Within HISS, orthorhombic AuF2 (Cmce) (-2% uniaxial strain along [001]) is found to have a calculated energy gap of 0.00 eV.
Within HSE06 hybrid DFT, orthorhombic HfTaV (Imma) is found to have a calculated energy gap of 0.00 eV.
Within HSE06 hybrid DFT, orthorhombic Sc2InGaN4 (Cmmm) (+3.6% biaxial strain in the (100) plane, other dimensions held) is found to have a calculated energy gap of 0.83 eV.
orthorhombic Al3PSb2 (Imm2) was studied in PBEsol+D3, where its calculated energy gap equals 0.78 eV.
In experiments on Ba2IrO4 (I4/mmm), the band gap is 0.11 eV (film, 295 K, optical absorption edge). Within DFT-LDA, tetragonal Ba2IrO4 (I4/mmm) (+0.5% biaxial strain in the (110) plane) is found to have a calculated energy gap of 0.00 eV.
Within HISS+SOC, monoclinic BaSF6 (C2) is found to have a calculated energy gap of 6.96 eV.
Within HSE06 hybrid DFT, orthorhombic CdZnTe2 (Pmc21) (+1.5% shear strain between [100] and [001]) is found to have a calculated energy gap of 1.81 eV.
Within QSGW, tetragonal MgIn2S4 (P-42m) is found to have a calculated energy gap of 3.59 eV.
CaY2SnO6 (R3) (+1.5% biaxial strain in the (10-10) plane) was studied in evGW0@r2SCAN, where its calculated energy gap equals 5.69 eV.
tetragonal Zr2PdAu3 (P4mm) was studied in AM05, where its calculated energy gap equals 0.00 eV.
Within SCAN, rhombohedral Sr2AuAs (R-3m) is found to have a calculated energy gap of 0.41 eV.
cubic LiTiPdGa (F-43m) was studied in PBE0, where its calculated energy gap equals 1.77 eV.